Within GGA-PBE, SmTeI (Pmmn) is found to have a volume of 46.0 Å^3/atom. Al6C3N2 (R-3m) was studied in r²SCAN, where its volume equals 11.2 Å^3/atom. As measured, it has a volume of 11.08 Å³/atom (diffraction). Li2MgSn (F-43m) was studied in GGA-PBE, where its volume equals 19.7 Å^3/atom. Within r²SCAN+U, Ba2GdWO6 (C2/m) is found to have a volume of 15.2 Å^3/atom. Within r²SCAN, KBaRe2O6 (P4/mmm) is found to have a volume of 12.5 Å^3/atom. EuIn2O4 (Fd-3m) was studied in r²SCAN+rVV10, where its volume equals 14.9 Å^3/atom. Within r²SCAN, PbPdF6 (R-3) is found to have a volume of 14.8 Å^3/atom. U4Al13 (Im-3m) was studied in GGA-PBE, where its volume equals 19.2 Å^3/atom. La2Al2Br (R-3m) was studied in GGA-PBE, where its volume equals 27.8 Å^3/atom. Within GGA-PBE, Ho4B2O9 (C2) is found to have a volume of 12.9 Å^3/atom. Mg2Sc3SbO9 (P3) was studied in r²SCAN, where its volume equals 11.3 Å^3/atom. Within GGA-PBE, NaNiTiCl7 (C2/m) is found to have a volume of 32.0 Å^3/atom. Within r²SCAN, Np2MoO7 (Cmcm) is found to have a volume of 15.5 Å^3/atom. In3Sb2As (I-4m2) was studied in r²SCAN+rVV10, where its volume equals 32.4 Å^3/atom. VTc3O8Cl4 (Pm) was studied in r²SCAN+rVV10, where its volume equals 19.9 Å^3/atom. NpCoSi (Pnma) was studied in r²SCAN, where its volume equals 16.5 Å^3/atom.